According to r2SCAN+rVV10, a NbCoPb(110) slab (F-43m) (8.5 Å thick film) has a vacuum work function of 4.29 eV. According to DFT (r2SCAN), the (11-20) surface of AgAl3 (P-6m2) (13.0 Å film) has a vacuum work function of 4.28 eV. At the DFT-LDA level, a Ni3Sn(100) slab (Pmmn) (6.3 Å thick film) shows a vacuum work function of 4.89 eV. At the RPBE level, a CoZnAsBr(11-20) slab (R3m) (3.5 Å thick film) shows a vacuum work function of 4.45 eV. At the DFT (PBE) level, the (11-20) surface of Au3AgIn (P3m1) (4.6 Å film) shows a vacuum work function of 4.72 eV. According to DFT (PBEsol), the (100) surface of MnFe6 (C2/m) (10.1 Å film) (remark: doubtful) has a vacuum work function of 4.44 eV. At the r2SCAN+rVV10 level, a (001)-oriented surface of nisbite (nickel diantimonide) (5.8 Å thick film) shows a vacuum work function of 4.66 eV. According to DFT-LDA, a NiPd(11-20) slab (R-3m) (6.6 Å thick film) has a vacuum work function of 4.93 eV. At the DFT (PBEsol) level, the (100) surface of Nb2Mo3 (C2/m) (13.0 Å film) shows a vacuum work function of 4.11 eV. At the PW91 level, an indium monobismuthide(001) slab (P4/nmm) (19.5 Å thick film) shows a vacuum work function of 4.33 eV. According to DFT (PBEsol), a full-Heusler Co2FeAl(110) slab (8.0 Å thick film) has a vacuum work function of 4.87 eV. According to DFT (PBE), a FeB-type zirconium monogermanide(001) slab (10.8 Å thick film) has a vacuum work function of 3.81 eV. According to DFT-LDA, a C16 Zr2Fe(101) slab (8.3 Å thick film) has a vacuum work function of 3.95 eV. At the DFT (PBEsol) level, a (111)-oriented slab of LiZn (roughly 14 angstroms thick) shows a vacuum work function of 4.07 eV. At the vdW-DF2 level, a TiGeSi(001) slab (C2/c) (8.6 Å thick film) shows a vacuum work function of 3.76 eV. According to DFT (PBEsol), a TiNbSi4(010) slab (P2_1/m) (7.1 Å thick film) has a vacuum work function of 4.43 eV. At the DFT (r2SCAN) level, a Li2Mg(100) slab (Cmcm) (12.2 Å thick film) shows a vacuum work function of 3.39 eV. According to DFT (PBEsol), a W3Mo(010) slab (Cmmm) (6.7 Å thick film) has a vacuum work function of 4.88 eV. In the lab, ZrN (Fm-3m) shows a work function of 3.9 eV. According to DFT (PBEsol), a rock-salt zirconium(III) nitride(110) slab (6.4 Å thick film) has a vacuum work function of 3.03 eV. According to DFT (PBEsol), a ScCd3(0001) slab (P6_3/mmc) (7.2 Å thick film) (remark: doubtful) has a vacuum work function of 4.05 eV. In the lab, HfN (Fm-3m) shows a work function of 3.7 eV. According to DFT (PBE), a rock-salt hafnium(III) nitride(001) slab (11.3 Å thick film) has a vacuum work function of 2.25 eV. As measured, PdSe2 (puckered pentagonal layered, Pbca) has a work function of 4.88 eV (film, 20 layers, Kelvin probe force microscopy). According to DFT (PBE), a palladium diselenide(001) slab (Pa-3) (12.4 Å thick film) has a vacuum work function of 4.87 eV. At the DFT-LDA level, a SnSi2CGe2(010) slab (Cm) (5.5 Å thick film) shows a vacuum work function of 4.59 eV. At the DFT-LDA level, a (10-10) film of NiTe (about 10 Å thick) shows a vacuum work function of 4.87 eV. According to DFT (PBEsol), a (111) film of ZrIr3 (about 9 Å thick) has a vacuum work function of 4.85 eV. According to DFT (PBEsol), a (110)-oriented slab of NiPt (slab thickness ca. 12 Å, Miller indices {100} in the underlying cubic lattice, Fe substitution at the outermost Pt positions) has a vacuum work function of 4.27 eV. According to PBE+D3(BJ), an ultrathin sheet of HfZr2SnSe8 (C2/m) (N = 2 layers) has a vacuum work function of 5.63 eV. According to DFT (PBEsol), a TaVN2(11-20) slab (P-6m2) (5.7 Å thick film) has a vacuum work function of 3.94 eV. According to PW91, a Cu2HgZn(110) slab (Pmmm) (8.6 Å thick film) has a vacuum work function of 4.54 eV. Measurements on Ca2N (R-3m) find a work function of 2.6 eV (plane perpendicular to the anionic electron layer). At the WC level, a calcium subnitride(11-20) slab (R-3m) (5.3 Å thick film) shows a vacuum work function of 1.28 eV. At the DFT (PBEsol) level, a TaWMo(110) slab (I4mm) (6.7 Å thick film) shows a vacuum work function of 4.78 eV. According to DFT (PBE), the (11-20) surface of CdNiSe2 (R3m) (8.2 Å film) has a vacuum work function of 5.03 eV.